Computed values

When Mg3Mn2Cr2Se7 (C2/m, No. 12) is calculated with r2SCAN+rVV10, the magnetization M is 0.00 μB/atom.

When Na2Mn3S4 (I-42m, No. 121) (transition: Curie) is calculated with r2SCAN fit to orders, mean field, the T_C^MFA (total-energy mapping) is 1415 K.

When NaRu2P2 (I4/mmm, No. 139) is calculated with r²SCAN, the shear modulus G is 65 GPa and the tensile modulus is 160 GPa.

When Na4NH2(NH2) (Cm, No. 8) is calculated with an optimally tuned hybrid (PBE-based), the calculated lowest direct band gap minus fundamental band gap from the optimally tuned hybrid is 0.00 eV, the optimally tuned α_SR is 31.5 % and the position variance ⟨r²⟩ − ⟨r⟩² of the tuning Wannier function is 1.49 Å².

When K2PdO3 (C2/m, No. 12) is calculated with PBE, the magnetization M is 0.00 μB/atom.

We ran r²SCAN on ScFe6Sn2Ge2 (R-3m, No. 166) and found that its ΔE_f is -0.10 eV/atom.

When LuMnO3 (Pnma) (double counting: following, kelvin: 600) is calculated with PBEsol+DMFT at 600 K, paramagnetic, the PM-phase electronic gap within DMFT is 1.2 eV, the max. long-lived local moment m_z (DMFT, PM phase) is 3.9 μ_B and the max. local √⟨m_z²⟩ (DMFT) is 3.96 μ_B. Experimentally, LuMnO3 (P63cm) has a band gap of 1.1 eV (single crystal, onset of optical conductivity).

When NaB2F7 (C2/c) is calculated with r²SCAN, the magnetization M is 0.00 μB/atom.